[r²SCAN, with independent particles] rhombohedral Bi1 La6 Se7 (R3, no. 146): film's extinction coefficient k at 193 nm = 2.18, film's refractive index n at 193 nm = 1.69, thickness for an optical density of 3 at 193 nm = 49 nm
[r²SCAN] orthorhombic Ca1 Ge1 N2 (Pna21, no. 33): hydrostatic piezoelectric coefficient = 9.9 pC/N, least principal strain coefficient in a field along the polar axis = -13.9 pC/N, largest piezoelectric shear coefficient = 27.5 pC/N, largest coupling of a shear thickness vibration = 12.2 %, sensing figure of a clamped film = 13.4 GV/m
[r²SCAN] MgZrSb (P4/nmm), (001) surface: work function = 3.80 eV
[r²SCAN] (010) monoclinic Cd1 Mg2 Sb6 Sr3 Zn3 surface (Cm, no. 8): surface energy = 0.54 J/m²
[r²SCAN] orthorhombic O6 Ta2 Y1 (Pmc21, no. 26): bulk modulus = 165 GPa
[Boltzmann equation in r²SCAN, with Co's mass set to 27] tetragonal Co2 Mg1 O4 (P4122, no. 91), temperature: 300, mass of: Co, mass: 27.0 (remark: without scattering by spins): lattice thermal conductivity along b at 300 K by the Boltzmann equation in r2SCAN, with one element's mass changed = 33.49 W/(m K), lattice thermal conductivity along c at 300 K by the Boltzmann equation in r2SCAN, with one element's mass changed = 35.46 W/(m K)
[r²SCAN+U+rVV10] orthorhombic O5 Ta1 V1 (Pnma, no. 62): density = 4.53 g/cm³, energy above competing phases = -10 meV/atom
[HSE06] HgCd7S16 (R-3): theoretical band gap = 1.86 eV
[r²SCAN] InMo3Te3 (P63/m): energy of formation = -0.30 eV per atom
[r²SCAN] hexagonal In1 S2 Y3 (P63/mmc, no. 194): bulk modulus = 80 GPa
[HSE06] triclinic Al1 Cd3 Cu1 Te5 (P1, no. 1): theoretical least direct gap = 1.70 eV
[r²SCAN] monoclinic Ni1 Os1 Te4 (P21/c, no. 14): largest atomic moment = 0.98 μB, magnetisation = 0.00 T, size of the spin polarisation at Fermi level = 0.00 %, lead of parallel spins over the best other order = -67.7 meV per magnetic atom
[r²SCAN+rVV10] orthorhombic Be2 Hg1 Te4 Zn1 (Pmm2, no. 25): energy of formation = -0.36 eV per atom
[anisotropic Eliashberg theory in r²SCAN] tetragonal Mg3 Ru1 Y2 (P4/mmm, no. 123), spin-orbit: if heavy: superconducting temperature by anisotropic Eliashberg theory in r2SCAN, with any correction for spin-orbit coupling = 0.0 K
[r²SCAN+rVV10] (100) monoclinic Dy1 S2 surface (P21/c, no. 14): surface energy = 0.81 J/m²
[r²SCAN, from the Fermi surface] tetragonal Cu1 Ge2 Ta5 (I4/mcm, no. 140): mean plasma frequency = 3.25 eV
[r²SCAN] trigonal As1 Br1 Mg1 Zn1 (P-3m1, no. 164): bulk modulus = 25 GPa
[a learned potential, on a structure that the potential relaxed and DFT didn't] GeS (P213): volume by a learned potential, on a structure that it relaxed and DFT didn't = 20.61 Å³ per atom, formation energy by a learned potential, on a structure that it relaxed and DFT didn't = -0.293 eV per atom, energy above rivals by a learned potential, on a structure that it relaxed and DFT didn't = 38 meV per atom [measured: GeS (Pnma): volume = 20.48 Å³/atom (diffraction); GeS (orthorhombic, Pnma): formation enthalpy = -69 kJ/mol]
[r²SCAN+rVV10] (210) cubic As1 In4 P3 surface (P-43m, no. 215): surface energy = 1.03 J/m²
[r²SCAN] rhombohedral Na1 Nb1 O3 (R3c, no. 161): static permittivity = 39.3 [measured: Na1 Nb1 O3 (perovskite, Pbcm): static permittivity = 350]
[Boltzmann equation in r²SCAN] orthorhombic Ag1 As2 Se6 Tl1 Zn2 (I222, no. 23), temperature: 300: mean lattice thermal conductivity at 300 K by the Boltzmann equation in r2SCAN = 0.32 W/(m K), lattice thermal conductivity in its worst direction at 300 K by the Boltzmann equation in r2SCAN = 0.28 W/(m K), ratio of the best direction's lattice thermal conductivity to the worst's at 300 K by the Boltzmann equation in r2SCAN = 1.26, mean width of the phonons, as a share of their frequency, in r2SCAN at 300 K = 6.9 %, share of the lattice thermal conductivity that is tunnelling between modes in r2SCAN at 300 K = 58 %
[r²SCAN] Ga3AlSe4 (P3m1): energy of formation = -0.73 eV per atom
[r²SCAN+U] trigonal O6 Ti2 W1 (P-31m, no. 162): bulk modulus = 235 GPa
[r²SCAN+U] orthorhombic Cr1 Hf1 O6 Sb1 (Pnc2, no. 30): largest atomic moment = 2.45 μB, magnetisation = 0.00 T, lead of parallel spins over the best other order = -3 meV per magnetic atom
[r²SCAN] MgHfAgB3 (R-3m): energy of formation = -0.58 eV per atom
[r²SCAN] rhombohedral Bi1 Na1 Se2 (R-3m, no. 166): volume = 26.9 Å³ per atom
[r²SCAN+U] tetragonal Hg1 Ni1 O4 Pt1 (P4122, no. 91), temperature: 300, grain: 50: share of the heat-carrying phonons' scattering that is by four-phonon collisions at 300 K by the Boltzmann equation in r2SCAN+U = 7.9 %, free path beyond which half of the heat is carried at 300 K by the Boltzmann equation in r2SCAN+U = 25.9 nm, share of the lattice thermal conductivity in r2SCAN+U at 300 K that is left in grains of 50 nm = 62 %
[r²SCAN+rVV10] tetragonal H1 Li1 O1 (P4/nmm, no. 129): net moment = 0.00 μB per atom
[G0W0 from r²SCAN (with r²SCAN's spin-orbit coupling added)] GaSiCN (P3m1): theoretical least direct gap by G0W0 with spin-orbit coupling = 4.39 eV, theoretical excess of the least direct gap over the band gap by G0W0 with spin-orbit coupling = 0.00 eV
[r²SCAN+U] orthorhombic Ni2 O4 Pt1 (Cmmm, no. 65): volume = 10.9 Å³ per atom
[phonons at Γ and the response to a field (r²SCAN)] tetragonal Cu2 Hg1 Si1 Te4 (I-4, no. 82), temperature: 600, bands: hse06, carriers: electrons, doping: 19: static permittivity, as AMSET was given it = 16.6, polar phonon's effective energy = 11 meV
[r²SCAN+U] ZnNi2SeO6 (Cm): energy of formation = -1.09 eV per atom